Computed values

MgLi$_{4}$Sb$_{2}$ in P3m1 by DFT (r2SCAN) → V/N 22.2 Å³ per atom
Pt2Al in Pnma by r2SCAN+rVV10 → V/N 14.4 Å³ per atom
PtRbCs in P6$_{3}$/mmc by r2SCAN+rVV10 → V/N 34.1 Å³ per atom
Mo$_{2}$PdO$_{7}$ in P1 by hybrid DFT (HSE06) → V/N 23.1 Å³ per atom
Ag$_{3}$O in P6$_{3}$/mcm by DFT (r2SCAN) → V/N 15.4 Å³ per atom; vs expt.: Ag3O (P-31m): volume = 15.16 Å³/atom (diffraction)
Ti3NH4 in R-3m by DFT (r2SCAN) → V/N 7.7 Å³ per atom
NiLi$_{2}$P in P6$_{3}$/mmc by DFT (PBE) → V/N 12.9 Å³ per atom
AgAu3O6 in P1 by r2SCAN+rVV10 → V/N 12.8 Å³ per atom
AlLiNa$_{2}$F$_{6}$ in Fm$\bar{3}$m by r2SCAN+rVV10 → V/N 10.4 Å³ per atom; vs expt.: AlLiNa2F6 (P21/c): volume = 10.63 Å³/atom (293 K, diffraction)
lanthanum(III) tungstate in C2/c by DFT (r2SCAN) → V/N 15.2 Å³ per atom
LiNb2Pd2 in I4/mmm by DFT (r2SCAN) → V/N 15.3 Å³ per atom
Ta2GaC MAX phase in P63/mmc by DFT (r2SCAN) → V/N 14.2 Å³ per atom